Calculated properties

Calculations on Ga3Al2SiSb4 in C2 with r2SCAN yield a volume of 27.6 Å³ per atom.
With r2SCAN+rVV10, we obtain for CaTl2O2 in R-3m, rhombohedral a volume of 18.9 Å³ per atom.
With r2SCAN, we obtain for AlSc3B in Pm-3m, cubic a volume of 20.0 Å³ per atom.
Calculations on Co3Pa3Sb4 in I-43d, cubic with r2SCAN yield a volume of 20.2 Å³ per atom.
With r2SCAN, we obtain for SmNaGeS4 in P21, monoclinic a volume of 24.9 Å³ per atom.
With r2SCAN+rVV10, we obtain for ZnAl2S4 (zinc thioaluminate) in R-3m, rhombohedral a volume of 20.0 Å³ per atom. Experimentally, ZnAl2S4 (Fd-3m) has a volume of 17.88 Å³/atom (diffraction).
Calculations on RbICl2 in R-3m with r2SCAN+rVV10 yield a volume of 32.1 Å³ per atom.
With LDA, we obtain for Pd3Ni3Si2P in P-62m, hexagonal a volume of 11.9 Å³ per atom.
Calculations on ZnAl2 in Immm with r2SCAN yield a volume of 15.6 Å³ per atom.
Calculations on Mg2PtSi in P63/mmc with r2SCAN yield a volume of 16.8 Å³ per atom. In the lab, it shows a volume of 16.73 Å³/atom (diffraction).
With r2SCAN, we obtain for CaCuP in P63/mmc a volume of 18.3 Å³ per atom.
Calculations on Tl2PtSr in Cmcm, orthorhombic with r2SCAN yield a volume of 25.8 Å³ per atom.
Calculations on HgPbS2 in R-3m, rhombohedral with r2SCAN yield a volume of 23.7 Å³ per atom.
Calculations on TaRh2B2 in P31 with r2SCAN yield a volume of 11.2 Å³ per atom.
With r2SCAN, we obtain for LiTaB2O6 in R-3, rhombohedral a volume of 9.8 Å³ per atom.
Calculations on ReY3B7 in Cmcm, orthorhombic with r2SCAN+rVV10 yield a volume of 11.8 Å³ per atom. In the lab, it shows a volume of 11.98 Å³/atom (diffraction).
Calculations on TaHS in P-3m1, trigonal with r2SCAN yield a volume of 14.0 Å³ per atom.
With optB86b-vdW, we obtain for Mg4CaSb2Te2 in R-3m, rhombohedral a volume of 27.4 Å³ per atom.
Calculations on InMgAgCl6 in P312, trigonal with optB86b-vdW yield a volume of 24.2 Å³ per atom.
With r2SCAN+rVV10, we obtain for KGeCl3 (potassium germanium chloride) in R3c, rhombohedral a volume of 28.6 Å³ per atom.
Calculations on Ca6SiN2Se in P4/mmm, tetragonal with HSE06 yield a volume of 21.7 Å³ per atom.
Calculations on Ba6N3HBr2 in P-3m1 with r2SCAN+rVV10 yield a volume of 27.0 Å³ per atom.
Calculations on TlLiSb2 in P4/mmm, tetragonal with r2SCAN yield a volume of 25.7 Å³ per atom.
Calculations on In5IrCa in P4/mmm, tetragonal with PBE yield a volume of 24.1 Å³ per atom.